First-principles data

| Formula | Space group | Case | Method | Remark | Result | experimental value |
|---|---|---|---|---|---|---|
| NiFe₂Ir | P3m1 | - | DFT (PBE) | - | average volume per atom 12.5 Å³/atom | - |
| Sc₂CdTe₄ | I4̄ | - | DFT (PBE) | - | electron band mass 0.53 m0 | - |
| InSbSeTe2 | - | sheet, -0.5% biaxial strain in its plane | DFT-LDA | doubtful | CBM depth below vacuum 5.10 eV | - |
| ZnCa₃O₄ | Pm3̄m | - | MACE-MPA-0+D3(BJ) (machine-learned potential) | without LO-TO splitting | highest-frequency Γ mode without LO–TO splitting 417 cm⁻¹ | - |
| niobium disulphide | - | isolated sheet, uniaxially strained in-plane by -3%, normal to a shortest lattice vector | GFN1-xTB (tight binding) | - | calculated energy band gap 0.00 eV | - |
| SrRh3Co3As4 | P-6m2 | - | DFT (PBE) | - | total magnetic moment per atom 0.07 μB per atom | - |
| HfSnS3O | Cm | - | PET-OMat-S (machine-learned potential) | - | average volume per atom 21.4 Å³/atom | - |
| ZnMgSi | P6̄m2 | - | DFT (PBE) | - | mass per unit volume 3.656 g cm⁻³; mean NN distance 2.577 Å; lattice parameter a 4.160 Å; lattice parameter c 10.71 Å; average distance from the Mg site to its 12 nearest neighbors 2.994 Å | - |
| lithium iodide | P6₃mc | - | DFT (PBEsol) | - | calculated energy band gap 4.21 eV | LiI (P63mc): optical gap = 6.12 eV (film, exciton spectrum) |
| SrPbTi2O6 | P4/mmm | - | hybrid DFT (HSE06) | - | calculated energy band gap 3.24 eV | Pb0.5Sr0.5TiO3 (alloy): optical gap = 3.55 eV (film) |
| tetragonal LiH₂N | - | - | DFT (PBEsol) | - | average volume per atom 7.7 Å³/atom | volume = 8.15 Å³/atom (diffraction) |
| ordered Ge₀.₅Sn₀.₅Cl₂ | - | isolated sheet, keeping the CdSnCl₄ lattice | DFT (PBE) | - | CBM depth below vacuum 4.44 eV | - |
| Ge₂Ga₂Te₅ | P3̄m1 | - | rVV10 | - | average volume per atom 28.6 Å³/atom | - |
| TiWSn4 | Fdd2 | +3% biaxial strain in the (001) plane | PET-MAD-S 1.6 (machine-learned potential) | - | energy difference ΔE with respect to the unstrained lattice 18.96 meV atom⁻¹; average in-plane normal stress (+ tensile, − compressive) 4.550 GPa | - |
| Ti₂SiGeO₈ | Immm | - | PET-MAD-S 1.6 (machine-learned potential) | - | average volume per atom 9.5 Å³/atom | - |
| TiAg₂BaSe₄ | I222 | - | DFT (PBEsol) | - | maximum first-shell Se–neighbour separation r_max 2.532 Å | - |
| barium monoferrite | P6₃22 | - | DFT (PBEsol) | - | maximum local spin moment 3.347 μ_B | BaFe2O4 (Cmc21): ordered moment = 4.58 μB (for Fe) |
| Al₂NP | P3m1 | at 15 gigapascals | DFT-LDA | - | lattice parameter a 3.310 Å; lattice parameter c 5.584 Å; mass per unit volume 3.100 g cm⁻³; mean NN distance 1.957 Å; minimum first-shell distance around P 2.176 Å; maximum first-shell P–neighbour separation r_max 2.264 Å | - |
| Ni₄Fe₃YO₁₂ | Im3̄ | - | PBE+U | - | maximum local spin moment 3.670 μ_B | - |
| Ni₅Sc | P6/mmm | ε_[0001] = -2.4%, uniaxial | DFT (PBE) | - | average DOS within approximately ±0.2 eV of the Fermi level 0.993 states/eV per atom; spin polarisation near the Fermi level -25.17 %; maximum local spin moment 0.394 μ_B; energy difference ΔE with respect to the unstrained lattice 7.093 meV atom⁻¹; stress along the uniaxial loading direction (positive for tension) -7.018 GPa | - |
| orthorhombic germanium monosulfide | - | ε_[001] = +2%, uniaxial | DFT-LDA | - | electron band mass 0.19 m0 | - |
| NiCo₃Fe₄ | P4/mmm | - | RPBE | - | total magnetic moment per atom 2.14 μB per atom | - |
| lead monoxide | - | isolated sheet | rSCAN | - | VBM depth below vacuum 4.98 eV | - |
| Cs₂Ge₂Cl₃Br₃ | Cm | - | SevenNet-0 (machine-learned potential) | - | enthalpy of formation -1.34 eV/atom | - |
| Mg₄HgS₃Se₂ | R3m | - | DFT (PBEsol) | - | enthalpy of formation -1.10 eV/atom | - |
| Na6SbBi | P-6m2 | - | PBE+D3(BJ) | - | average volume per atom 28.8 Å³/atom | - |
| tellurium diiodide | P4₂/mnm | - | rev-vdW-DF2 | - | electron band mass 0.42 m0 | - |
| Al₃As₂Sb | P3m1 | under +4.5% shear between [112̄0] and [11̄00] | PBE0 | - | calculated energy band gap 1.75 eV | - |
| cubic SrTiO3 | Pm-3m | +1% uniaxial strain along [110] | DFT (PBEsol) | - | energy difference ΔE with respect to the unstrained lattice 0.948 meV atom⁻¹; stress along the uniaxial loading direction (positive for tension) 2.824 GPa | - |
| SnSi11 | Cm | +3% biaxial strain in the (001) plane | rSCAN | - | calculated energy band gap 0.15 eV | - |
| In₂Zn₂O₅ | P6₃/mmc | +1% biaxial strain parallel to (0001) | DFT (PBEsol) | - | lattice parameter a 3.470 Å; lattice parameter c 22.59 Å; mass per unit volume 6.211 g cm⁻³; mean NN distance 2.023 Å; minimum first-shell distance around O 1.957 Å; maximum first-shell O–neighbour separation r_max 2.171 Å | unstrained In2Zn2O5 ((1,2)-type, P63/mmc): a = 3.376, c = 23.15 Å |
| cesium thallium trichloride | Fm3̄m | - | GLLB-SC | - | hole effective mass (harmonic mean over directions) 0.650 m0 | - |